DFT results

| Compound | Symmetry | Functional | Eg^HSE06 [eV] | lab value |
|---|---|---|---|---|
| tetragonal Rb3FeF5 | #123 | HSE | 3.36 | - |
| monoclinic AgFeOBr2 | #14 | HSE | 0.86 | - |
| goethite (FeO(OH)) | Pnma | HSE | 3.34 | - |
| α-FeSO4 | Cmcm | HSE | 3.94 | - |
| monoclinic Cr3O4(OH)2 | #12 | HSE | 0.00 | - |
| triclinic Ag2RuO2(AsO4) | #2 | HSE | 2.18 | - |
| orthorhombic Fe2VO4 | #44 | HSE | 0.57 | - |
| triclinic Cs2NiAuO4 | #2 | HSE | 2.76 | - |
| rhombohedral CrCl3 | - | HSE | 3.88 | optical gap 1.76 eV (single crystal, low-temperature absorbance) |
| tetragonal Sr2CrOsO6 | #124 | HSE | 2.05 | - |
| Ni5O6 | C2/m | HSE | 1.60 | - |
| rhombohedral PbMnF6 | #148 | HSE | 1.39 | - |
| Bi4Co3MnO12 | P4mm | HSE | 0.83 | - |
| orthorhombic Ca2MnGaO5 | #46 | HSE | 0.33 | - |
| tetragonal CuO | #84 | HSE | 2.08 | - |
| PbW2O7 | Fmm2 | HSE | 1.31 | - |
| trigonal Rb3As2Cl9 | #164 | HSE | 3.06 | - |
| cubic Cu2ZnO4 | #227 | HSE | 1.64 | - |
| MgRu2O6 | P42/mnm | HSE | 1.34 | - |
| orthorhombic Li4IrO4 | #47 | HSE | 1.41 | - |
| pyrochroite Mn(OH)2 | P-3m1 | HSE | 3.31 | - |
| rhombohedral FeVF6 | #148 | HSE | 2.30 | - |
| tetragonal Co2(PO4)F | #141 | HSE | 4.39 | - |
| tetragonal Ba3FeRuO7 | #107 | HSE | 0.00 | - |
| orthorhombic NiCoFeO4 | #74 | HSE | 1.43 | - |
| orthorhombic LiNi3O4 | #71 | HSE | 1.17 | - |
| orthorhombic Th2GeO6 | #68 | HSE | 6.09 | - |
| double perovskite LiBa2OsO6 | - | HSE | 1.06 | - |
| monoclinic Na2Fe2MoO5 | #5 | HSE | 1.77 | - |
| monoclinic Zn2NiMn3O8 | #12 | HSE | 1.41 | - |
| monoclinic MnV2O5 | #15 | HSE | 1.02 | - |
| cubic NaMn3O4 | #221 | HSE | 0.00 | - |